Simulation summary

| formula | space group | system | method | remark | result | experiment |
|---|---|---|---|---|---|---|
| ZnRhMg | Amm2, no. 38 | - | HSE06 | - | calculated electronic band gap 0.0 eV | - |
| B2NP | P-4m2, no. 115 | under an applied pressure of 2 GPa | PBE0 | - | calculated electronic band gap 2.1 eV | - |
| Ga3InPSb3 | Pmm2, no. 25 | - | PBEsol | - | average volume per atom 28 Å^3/atom | - |
| SrBaNa2P2 | P-4m2, no. 115 | - | HSE06 | - | lowest ω_opt(Γ) (< 0 if imaginary) 66.12 cm^-1 | - |
| Bi2O2Te | I4/mmm, no. 139 | - | HISS | without LO-TO splitting | highest-frequency Γ mode without LO–TO splitting 408 cm^-1 | - |
| InGa2P2Sb | Imm2 | -0.75% uniaxial strain along [010] | PBEsol | doubtful: the gap is so narrow that the bands may be crossed or inverted | calculated minimum vertical band gap 0.117 eV | - |
| SrAg2Te2 | P-3m1 | - | LDA | doubtful | static dielectric constant κ 14 | - |
| CdPtF6 | R-3 | - | HSE06 | - | calculated minimum vertical band gap 4.350 eV | - |
| TlTa3 | P4/mmm, no. 123 | - | HSE06 | without LO-TO splitting | highest-frequency Γ mode without LO–TO splitting 186 cm^-1 | - |
| Re5Ga | Cmmm | +3% biaxial strain in the (100) plane, other dimensions held | MS-PBEl | - | calculated electronic band gap 0.0 eV | - |
| AlZnY4 | P4/mmm, no. 123 | - | PBEsol | - | density of electronic states g(E) within roughly 0.2 eV on either side of the Fermi level 1.197 states/eV per atom; Hill-averaged shear modulus GH 31.69 GPa; E_VRH 79.24 GPa; stiffness matrix element C11 85.84 GPa; stiffness matrix element C12 28.86 GPa; stiffness matrix element C13 44.01 GPa | - |
| Hg5Zn2S7 | I-4m2 | - | r2SCAN | - | formation energy -0.4 eV atom⁻¹ | - |
| Cs2SiS3 | C2/m, no. 12 | - | PBEsol | - | formation energy -1.2 eV atom⁻¹ | - |
| wurtzite SiC | - | +3.6% shear, axes [11-20] and [1-100] | GFN1-xTB (tight binding) | - | lowest ω_opt(Γ) (< 0 if imaginary) 232.4 cm^-1 | - |
| Ti6AlGaC2 | Fm-3m | - | LDA (VWN) | doubtful: it includes the strain energy of another functional's geometry | alloy formation enthalpy from the Pm-3m parent compounds Ti3AlC and Ti3GaC 0.702 meV/atom | - |
| TiVSi | P4/nmm, no. 129 | - | HSE06 | - | calculated electronic band gap 0.0 eV | - |
| RuTa2Ti2 | I4/mmm, no. 139 | using the Ti2Mo2Ru cell parameters | HSE06 | - | calculated electronic band gap 0.0 eV | - |
| GaNiMgSr | R3m, no. 160 | - | MACE-MPA-0 (machine-learned potential) | - | average volume per atom 24 Å^3/atom | - |
| wurtzite ZnTe | P63mc | +1.5% uniaxial strain along [11-20] | HSE06 | - | calculated minimum vertical band gap 2.189 eV | ZnTe (P63mc): band gap = 2.3 eV (nanostructure, micro-photoluminescence of single nanowires at room temperature) |
| Sn5Ge4Si | R3m, no. 160 | - | HISS | - | average volume per atom 28 Å^3/atom | - |
| CsLiAuBi | Ama2 | - | HSE06 | - | calculated minimum vertical band gap 0.590 eV | - |
| LaCa2S3 | P-3m1, no. 164 | - | PBEsol+SOC | - | density of electronic states g(E) within roughly 0.2 eV on either side of the Fermi level 0.260 states/eV per atom | - |
| Y6CN2O3 | C2/m, no. 12 | - | HSE06 | - | formation energy -2.3 eV atom⁻¹ | - |
| TiAg | Pmma | -2.4% biaxial strain in the (010) plane | r2SCAN | - | lowest ω_opt(Γ) (< 0 if imaginary) 94.03 cm^-1 | - |
| YCuIn | P-62m | - | r2SCAN | - | cell length a 7.428 Å; c-axis length 3.944 Å; density ρ 7.066 g/cm³; mean nearest-neighbour distance 2.834 Å; mean bond length at the Cu site for 9-fold coordination 2.899 Å | - |
| FeSn2 | I4/mcm | - | r2SCAN | not the ground state | density of electronic states g(E) within roughly 0.4 eV on either side of the Fermi level 0.493 states/eV per atom; spin polarisation of the electronic states near the Fermi level -17.59 %; maximum local spin moment 2.468 Bohr magnetons | ordered moment = 1.64 μB (C16 (CuAl2 type), for Fe, 5 K) |
| Cu4Cd2S3Se3 | P3m1, no. 156 | - | r2SCAN | - | average volume per atom 21 Å^3/atom | - |
| RhPt2 | P-3m1, no. 164 | - | r2SCAN | - | density of electronic states g(E) within roughly 0.2 eV on either side of the Fermi level 1.777 states/eV per atom; mean Fermi velocity ⟨vF⟩ 3.742 10⁵ m/s; unscreened plasma energy averaged over polarisation directions 8.050 eV; unscreened plasma energy in the basal plane 8.166 eV; c-axis unscreened plasma energy 7.814 eV; orientation-averaged ρλ product 3.736 10⁻¹⁶ Ω m² | - |
| AgGeBi | P3m1, no. 156 | - | PET-OMat-S (machine-learned potential) | - | lowest ω_opt(Γ) (< 0 if imaginary) 38.53 cm^-1 | - |
| ScAu4Al | F-43m | - | WC | - | Hill-averaged Poisson ratio 0.384; longitudinal sound velocity vl (polycrystalline) 3.728 km s⁻¹; isotropic aggregate VS 1.617 km s⁻¹; elastic Debye temperature θD 204.5 K | - |
| Rb3Cl2Br | P-3m1, no. 164 | - | PBEsol | - | static dielectric constant κ 5 | - |
| Pb3P4 | P-43m | - | PBEsol | without LO-TO splitting | highest-frequency Γ mode without LO–TO splitting 262 cm^-1 | - |